Simulation summary

[DFT-PBE] CsCl-type HfRh: formation enthalpy = -0.82 eV per atom [experiment: formation enthalpy -191.6 kJ/mol (experimental value quoted from Topor and Kleppa)]
[r2SCAN+D4] (C2H6O)2(Br2) (C2/m): net magnetization = 0.00 μB per atom
[r2SCAN+rVV10] MnRuO3 (P-1): site magnetic moment (max.) = 3.24 μB, J_s = 0.00 T
[HSEsol] AgBe2BSe4 (I-42m): calculated smallest valence-to-conduction band separation at the same k-point = 3.19 eV, density = 5.31 g/cm³, formation energy with respect to competing phases = 39 meV/atom
[DFT-r2SCAN] L12 FeNi3 (Pm-3m): net magnetization = 1.33 μB per atom [experiment: saturation moment per atom 1.22 μB (single crystal, 300 K, atomically ordered, volume magnetization)]
[DFT-PBE] Sc3AlO6 (R3): formation enthalpy = -3.34 eV per atom
[DFT-r2SCAN] scandium monotelluride (P6_3/mmc), no spin: cell volume per atom = 25.6 Å^3/atom [experiment: ScTe (P63/mmc): volume 24.71 Å³/atom (293 K, diffraction)]
[DFT-r2SCAN] MnH2 (Fm-3m): density = 5.10 g/cm³, formation energy with respect to competing phases = 13 meV/atom, cohesive energy = 2.68 eV per atom, electronic DOS g(E_F) = 0.37 per eV per atom
[r2SCANh] MgAl2SnP4 (I-4): formation enthalpy = -0.58 eV per atom
[DFT-r2SCAN] Li2Pd (Fm-3m): density = 3.79 g/cm³, formation energy with respect to competing phases = 273 meV/atom, cohesive energy = 2.49 eV per atom, electronic DOS g(E_F) = 0.15 per eV per atom
[DFT-r2SCAN] T′-La2CuO4 (I4/mmm): density = 6.64 g/cm³, formation energy with respect to competing phases = -7 meV/atom, electronic DOS g(E_F) = 0.11 per eV per atom [experiment: La2CuO4 (Cmce): density 7.03 g/cm³ (single crystal, annealed in N2)]
[DFT-r2SCAN] CaSi(BO3)2 (R-3): formation enthalpy = -2.90 eV per atom
[DFT-PBE] LiBaInP2 (P3m1): net magnetization = 0.00 μB per atom
[DFT-PBE] Be4OF6 (F-43m): formation enthalpy = -3.08 eV per atom
[DFT-r2SCAN] Mg2Ag (I4/mcm): net magnetization = 0.00 μB per atom
[r2SCAN+rVV10] ordered InTe0.5S0.5 (Pm): cell volume per atom = 31.1 Å^3/atom